[GGA-PBEsol] Pb2SeTe [R-3m], Cd substituting for Pb, 1 in 14: lattice constant a = 4.414 Å, lattice constant c = 21.59 Å, mean distance from the doped site to its 6 nearest neighbours = 2.978 Å, change in volume per atom = -1.433 %
[r²SCAN] w-BN [P63mc], C substituting for N, 1 in 18: lattice constant a = 2.552 Å, lattice constant c = 4.228 Å, mean distance from the doped site to its 4 nearest neighbours = 1.580 Å, change in volume per atom = 0.843 %
[GGA-PBE] CoNi2Si6 [Immm], Ge substituting for Si (next to 2 Co and 2 Ni), 4.17% Ge: lattice constant a = 3.826 Å, lattice constant b = 5.405 Å, lattice constant c = 11.50 Å, mean distance from the doped site to its 4 nearest neighbours = 2.389 Å, change in volume per atom = 0.962 %
[GGA-PBE] V4ScN5 [P4/mmm]: lattice constant a = 7.095 Å, lattice constant c = 3.070 Å, density = 3.424 g/cm³, mean distance to the nearest neighbour = 1.851 Å, shortest distance between two atoms = 1.806 Å
[GGA-PBEsol] silicon (Si): lattice constant a = 5.440 Å, density = 2.317 g/cm³, mean distance to the nearest neighbour = 2.356 Å, shortest distance between two atoms other than H = 2.356 Å; vs observed: a = 5.431 Å (diamond cubic, 300 K), density 2329 kg/m³ (diamond cubic, 298 K)
[r²SCAN] Zn2Mg3S5 [I4/mmm]: lattice constant a = 3.641 Å, lattice constant c = 25.75 Å
[GGA-PBEsol] BaPbZr2O6 [Pmm2], F substituting for O (4-fold site), 8.33% F: lattice constant a = 4.185 Å, lattice constant b = 8.376 Å, lattice constant c = 4.226 Å, mean distance from the doped site to its 2 nearest neighbours = 2.230 Å, change in volume per atom = 1.386 %
[r²SCAN] rutile titanium dioxide, H-on-O substitution, 1 in 16: lattice constant a = 4.611 Å, lattice constant c = 2.957 Å, mean distance from the doped site to its 3 nearest neighbours = 2.116 Å, change in volume per atom = 0.748 %
[GGA-PBE] lanthanum diantimonide (LaSb2) [Cmce]: lattice constant a = 6.404 Å, lattice constant b = 6.272 Å, lattice constant c = 18.55 Å, density = 6.817 g/cm³, mean distance to the nearest neighbour = 3.073 Å, shortest distance between two atoms = 2.858 Å; vs observed: a = 6.32, b = 6.17, c = 18.57 Å (powder, 300 K, X-ray diffraction, on the paper's own axes)
[DFT-LDA] ZnCd3S2Se2 [Cmm2]: lattice constant a = 8.145 Å, lattice constant b = 8.204 Å, lattice constant c = 5.782 Å, density = 5.370 g/cm³, mean distance to the nearest neighbour = 2.419 Å, mean distance from S to its 4 nearest neighbours = 2.464 Å
[GGA-PBEsol] FeN [I-4m2], Se substituting for N, under +2.4% of biaxial strain in the (001) plane, 25% Se: lattice constant a = 3.032 Å, lattice constant c = 4.592 Å, mean distance from the doped site to its 4 nearest neighbours = 2.244 Å, change in volume per atom = 13.49 %
[r²SCAN] orthorhombic MgSiN2 [Pna21], Sb substituting for Si, 25% Sb: lattice constant a = 5.506 Å, lattice constant b = 6.616 Å, lattice constant c = 5.064 Å, mean distance from the doped site to its 4 nearest neighbours = 2.106 Å, change in volume per atom = 8.992 %
[DFT-LDA] rutile tin dioxide [P42/mnm], N-on-O substitution, under +3% of biaxial strain in the (001) plane, 6.25% N: lattice constant a = 4.872 Å, lattice constant c = 3.146 Å, mean distance from the doped site to its 3 nearest neighbours = 2.108 Å, change in volume per atom = 0.482 %
[GGA-PBE] NaLiS [F-43m]: lattice constant a = 6.210 Å, density = 1.720 g/cm³, mean distance to the nearest neighbour = 2.689 Å, mean distance from Na to its 4 nearest neighbours = 2.689 Å
[PBE+D3(BJ)] W2SSe3 [P3m1], Br-on-S substitution, 1 in 4: lattice constant a = 3.251 Å, lattice constant c = 12.71 Å, mean distance from the doped site to its 3 nearest neighbours = 2.630 Å, change in volume per atom = 0.906 %
[DFT-LDA] cubic perovskite CsCaCl3 [Pm-3m], Cd substituting for Ca, 1 in 7: lattice constant a = 5.226 Å, mean distance from the doped site to its 6 nearest neighbours = 2.564 Å, change in volume per atom = -1.061 %
[r²SCAN] GeSiCSn [Pm], B-on-C substitution (next to 3 Si and 1 Sn), 16.7% B: lattice constant a = 6.566 Å, lattice constant b = 3.659 Å, lattice constant c = 9.236 Å, mean distance from the doped site to its 4 nearest neighbours = 2.122 Å, change in volume per atom = 1.033 %
[GGA-PBEsol] GaInMg3O6 [R3m], N-on-O substitution (site 3 of 6), 1 in 18: lattice constant a = 3.337 Å, lattice constant c = 40.70 Å, mean distance from the doped site to its 4 nearest neighbours = 2.033 Å, change in volume per atom = 0.896 %
[GGA-PBE] 3R-CuLaO2, P-on-O substitution, 1 in 16: lattice constant a = 3.874 Å, lattice constant c = 17.03 Å, mean distance from the doped site to its nearest neighbour = 2.122 Å, change in volume per atom = 0.759 %
[GGA-PBEsol] Zn5MgS6 [P3m1]: lattice constant a = 3.810 Å, lattice constant c = 18.79 Å
[r²SCAN] Cu2ZnSiSe4 [I-4], Al substituting for Zn, 1 in 4: lattice constant a = 5.585 Å, lattice constant c = 10.96 Å, mean distance from the doped site to its 4 nearest neighbours = 2.423 Å, change in volume per atom = 1.093 %
[GGA-PBEsol] NiRuSi2 [P21], under -2% of biaxial strain in the (001) plane: lattice constant a = 4.468 Å, lattice constant b = 4.510 Å, lattice constant c = 4.652 Å
[GGA-PBEsol] nickel trialuminide (NiAl3) [Cmmm], Pd-on-Ni substitution, 12.5% Pd: lattice constant a = 5.219 Å, lattice constant b = 7.567 Å, lattice constant c = 2.843 Å, mean distance from the doped site to its 12 nearest neighbours = 2.753 Å, change in volume per atom = 0.993 %
[GGA-PBEsol] Zn4CdMgO6 [P3m1]: lattice constant a = 3.266 Å, lattice constant c = 16.23 Å
[GGA-PBEsol] vanadium(III) oxyfluoride (VOF) [R-3m], Ti-on-vanadium substitution, 1 in 8: lattice constant a = 3.364 Å, lattice constant c = 17.59 Å, mean distance from the doped site to its 8 nearest neighbours = 2.126 Å, change in volume per atom = 0.592 %
[r²SCAN] AuCu3-type Sn3Y: lattice constant a = 4.696 Å; vs observed: a = 4.667 Å (experimental value quoted from Kawashima et al.)
[GGA-PBEsol] chalcopyrite silver indium selenide, Ge-on-In substitution, 25% Ge: lattice constant a = 6.044 Å, lattice constant c = 11.83 Å, mean distance from the doped site to its 4 nearest neighbours = 2.539 Å, change in volume per atom = -1.057 %
[GGA-PBE] Cu3TeS3Cl [Cm], under -1.6% of biaxial strain in the (10-10) plane: lattice constant a = 7.988 Å, lattice constant b = 7.319 Å, lattice constant c = 5.569 Å
[r2SCAN+D3(BJ)] SnPtS4 [P-3m1], I substituting for S (next to 3 Pt), 1 in 16: lattice constant a = 3.624 Å, lattice constant c = 11.49 Å, mean distance from the doped site to its 3 nearest neighbours = 2.733 Å, change in volume per atom = 4.586 %
[GGA-PBE] CuCoV [I4mm]: lattice constant a = 3.011 Å, lattice constant c = 7.953 Å, density = 7.990 g/cm³, mean distance to the nearest neighbour = 2.475 Å, shortest distance between two atoms = 2.449 Å
[r²SCAN] 4H-Ge [P63/mmc], Ga substituting for Ge (site 2 of 2), 3.12% Ga: lattice constant a = 4.000 Å, lattice constant c = 13.16 Å, mean distance from the doped site to its 4 nearest neighbours = 2.432 Å, change in volume per atom = -0.020 %
[GGA-PBE] calcite-type ScBO3 [R-3c], N substituting for O, 8.33% N: lattice constant a = 4.803 Å, lattice constant c = 15.53 Å, mean distance from the doped site to its nearest neighbour = 1.444 Å, change in volume per atom = 1.159 %